DFT results

orthorhombic Hf$_{2}$Nb$_{2}$CN in No. 65, fixed Hf$_{2}$Zr$_{2}$CN cell | DFT-HSE06 | density of states within about 0.2 eV of the Fermi energy: 0.423 states/eV per atom
monoclinic CaPdF$_{5}$ in No. 15 | DFT-r2SCAN | atomic volume: 15.3 Å³/atom
ScAlN2 in P4/mmm, +1.2% biaxial strain in the (001) plane | DFT-HSE06 | calculated energy band gap: 1.86 eV
YCuGa5 in P4/mmm | LAK | density of states within about 0.2 eV of the Fermi energy: 0.331 states/eV per atom
tetragonal LaCuGa$_{2}$Al$_{4}$ in No. 123 | r2SCAN+SOC | calculated energy band gap: 0.00 eV
MgSnN2 in I-42d | DFT-HSE06 | calculated energy band gap: 2.22 eV [experiment: MgSnN2 (alloy, Fm-3m): band gap = 2.3 eV]
tetragonal TaNb$_{2}$Mo$_{5}$ in No. 139 | DFT-PBEsol | enthalpy of formation: -0.12 eV atom⁻¹
tetragonal Mg$_{5}$Au in No. 123 | MACE-MPA-0 (machine-learned potential) | elastic modulus C$_{44}$: 30.37 GPa | Poisson's ratio from the Hill-averaged bulk and shear moduli: 0.330 | longitudinal sound speed in the polycrystalline material: 3.903 km/s | transverse wave speed c$_{T}$ in a polycrystalline solid: 1.968 km/s | Θ$_{D}$ (elastic): 236.6 K
tetragonal ordered GaP$_{0.2}$As$_{0.8}$ in No. 82 | DFT (LDA) | transverse wave speed c$_{T}$ in a polycrystalline solid: 3.037 km/s | Θ$_{D}$ (elastic): 359.7 K
TaNiP in P63/mmc, on the lattice of HfNiP | DFT (LDA) | net magnetization: 0.00 Bohr magnetons per atom
rhombohedral AlBAs$_{2}$ in No. 160, (0001) plane strained biaxially by -1% | DFT-PBEsol (remark: without LO-TO splitting) | highest phonon wavenumber at q = 0 (without LO–TO splitting): 634 cm⁻¹
CoPdAu2In in P3m1 | mBEEF (remark: not the ground state) | density of states within about 0.2 eV of the Fermi energy: 0.450 states/eV per atom | spin polarization ratio near the Fermi energy: -24.68 % | maximum spin magnetic moment on a single atom: 2.067 μ_B
YCuW2O8 in P-1, #2 | DFT-PBEsol | enthalpy of formation: -2.30 eV atom⁻¹
InGaAl2Sb2As2 in Cm, #8 | DFT-r2SCAN | mass density: 4.821 g cm⁻³ | average nearest-neighbor distance: 2.544 Å | lattice parameter along the a axis: 14.05 Å | b lattice parameter: 4.250 Å | c: 7.404 Å | interaxial angle β in the conventional cell: 100.1 °
triclinic Hf$_{2}$ZrTaSe$_{2}$Te$_{6}$ in No. 1 | DFT (LDA) (remark: doubtful: it includes the strain energy of another functional's geometry) | enthalpy of formation: -0.80 eV atom⁻¹
trigonal VTe$_{2}$ in No. 164 | BEEF-vdW (remark: without LO-TO splitting) | highest phonon wavenumber at q = 0 (without LO–TO splitting): 259 cm⁻¹